According to MACE-MPA-0 (machine-learned potential), TiNbSe₂Te₂ (space group Pm) has an average volume per atom of 27 Å³/atom.
According to MACE-MPA-0+D3(BJ) (machine-learned potential), AlN (aluminium nitride) has an average volume per atom of 10 Å³/atom. As measured, it has a volume of 10.43 Å³/atom (diffraction).
At the PET-MAD-S 1.6+D3(BJ) (machine-learned potential) level, In₅AlAs₆ (space group P3m1) (-0.75% (0001) biaxial strain) shows an average volume per atom of 27 Å³/atom.
At the PBE+D3(BJ) level, ordered WS₀.₅Se₁.₅ (space group P3̄m1) (at 0.5 GPa) shows an average volume per atom of 19 Å³/atom.
At the GFN1-xTB (tight binding) level, ordered Ga₀.₈₇₅Al₀.₁₂₅N (space group P3m1) shows an average volume per atom of 13 Å³/atom.
According to PET-OMat-S (machine-learned potential), NbSiC₂ (space group P6₃mc) has an average volume per atom of 13 Å³/atom.
According to rVV10, SnZnS2 (space group Pm) (+2% uniaxial strain along [100]) has an average volume per atom of 26 Å³/atom.
At the SevenNet-0 (machine-learned potential) level, KBe₂BO₃F₂ (space group R3̄c) shows an average volume per atom of 12 Å³/atom. Experiment gives it a volume of 11.77 Å³/atom (298 K, diffraction).
According to PET-OMAD-S (machine-learned potential), orthorhombic indium(II) sulfide has an average volume per atom of 23 Å³/atom. Measurements on InS (Pnnm) find a volume of 23.29 Å³/atom (diffraction).
According to GFN1-xTB (tight binding), Ti5CN4 (space group R-3m) has an average volume per atom of 9 Å³/atom.
At the SevenNet-l3i5 (machine-learned potential) level, A15 Cr₃Pt (Pm-3n starting configuration) shows an average volume per atom of 13 Å³/atom. Experimentally, it has a volume of 13.08 Å³/atom (diffraction).
According to GFN1-xTB (tight binding), Al₃P₂As (space group P3m1) has an average volume per atom of 21 Å³/atom.